DFT results

## orthorhombic Li2PdO2 in Immm, no. 71, +1% (100) biaxial strain
RPBE results
strain energy: 0.968 meV per atom
average in-plane stress (tensile positive): 1.388 GPa

## monoclinic ordered Mg0.25Cd0.25Zn0.5Te in Cm, no. 8, +2.25% biaxial strain parallel to (001), zero out-of-plane strain
DFT-PBE results
mean NN distance: 2.754 Å
shortest Te–neighbor distance in the first coordination shell: 2.706 Å
first-shell Te bond distance (max.): 2.903 Å

## rhombohedral FeVO3 in R3c, no. 161
DFT-PBEsol results
ΔEf: -1.86 eV atom⁻¹

## tetragonal MgSnO2 in P4mm, no. 99, 6 GPa
PBE+D3(BJ) results
a: 3.891 Å
c lattice constant: 11.71 Å
density: 4.916 g cm⁻³
mean NN distance: 2.080 Å
shortest Sn–neighbor distance in the first coordination shell: 2.226 Å
first-shell Sn bond distance (max.): 2.254 Å

## TiMoSe4 in P-6m2, +2% uniaxial strain along [0001]
DFT-PBE results
calculated bandgap: 0.00 eV

## Pt3NiGeSi3 in Pm
DFT-PBEsol results
atomic volume: 14.5 Å3/atom

## rutile tin(IV) oxide in P42/mnm, no. 136, -3% (001) biaxial strain
PET-OMat-S (machine-learned potential) results
remark: without LO-TO splitting
maximum zone-center phonon frequency (no LO-TO splitting): 753 cm⁻¹
lab value: unstrained SnO2 (rutile, P42/mnm): highest zone-centre phonon 776 cm⁻¹ (B2g Raman)

## tetragonal InAuSe in P4/mmm, no. 123
DFT-PBE results
remark: doubtful
c lattice constant: 6.189 Å

## trigonal HfZrSnO6 in P3m1, no. 156, 10 GPa
DFT-PBE results
calculated bandgap: 2.86 eV

## trigonal ordered Sn0.25Si0.25Ge0.5 in P3m1, no. 156, +1% (0001) biaxial strain
DFT (LDA) results
minimum optical phonon frequency ω_min at the Γ point (imaginary modes negative): 47.18 cm⁻¹

## tetragonal GeAlAsSe in P4/mmm, no. 123
PET-OMat-S (machine-learned potential) results
elastic constant C44: 32.52 GPa
Poisson's ratio (Hill): 0.251
longitudinal wave speed cL in a polycrystal: 4.969 km s⁻¹
isotropic aggregate VS: 2.865 km s⁻¹
ΘD (elastic): 346.8 K

## cobaltous chloride, freestanding sheet, uniaxial ε = +1.5% along the shortest lattice translation
HSE03 results
highest spin moment of any atom: 2.651 μB

## MgB2C2 in Pnnm
DFT (r2SCAN) results
atomic volume: 9.2 Å3/atom

## B1 magnesium monoxide
WC results
average electron effective mass: 0.35 mₑ

## manganous bromide, freestanding sheet, strained +1.5% along both in-plane axes
DFT-PBE results
remark: without LO-TO splitting
maximum zone-center phonon frequency (no LO-TO splitting): 211 cm⁻¹

## tetragonal ordered Hf0.25Zr0.5Ti0.25O2 in P-42m, no. 111
r²SCAN0 results
calculated smallest direct gap: 6.225 eV

## rhombohedral La2Ag4SnGa in R-3m, no. 166
DFT-PBE results
N(E) within ~0.2 eV of EF: 0.288 states/eV per atom

## MgZnO2 in P4/mmm, +1.5% uniaxial strain along [110]
DFT-PBE results
atomic volume: 10.0 Å3/atom

## orthorhombic BePbF4 in Pnma, no. 62, 0.5 GPa
DFT (LDA) results
average electron effective mass: 0.78 mₑ

## orthorhombic ordered CdS0.5Se0.25Te0.25 in Cmmm, no. 65
DFT-PBE results
atomic volume: 24.0 Å3/atom

## rhombohedral ordered Mg0.2Cd0.2Zn0.6Se in R3m, no. 160
PET-OMat-S (machine-learned potential) results
ΔEf: -0.78 eV atom⁻¹

## Ga6PAs5 in Cm, -2.25% biaxial strain in the (001) plane
DFT-PBE results
directionally averaged hole effective mass (harmonic mean): 0.090 mₑ
strain energy: 12.11 meV per atom
average in-plane stress (tensile positive): -3.735 GPa

## dhcp copper
DFT-PBEsol results
atomic volume: 11.3 Å3/atom
lab value: Cu (Fm-3m): volume 11.81 Å³/atom (diffraction)

## rhombohedral ordered In0.6Ga0.4Sb0.4As0.6 in R3m, no. 160
SevenNet-0 (machine-learned potential) results
B0: 42 GPa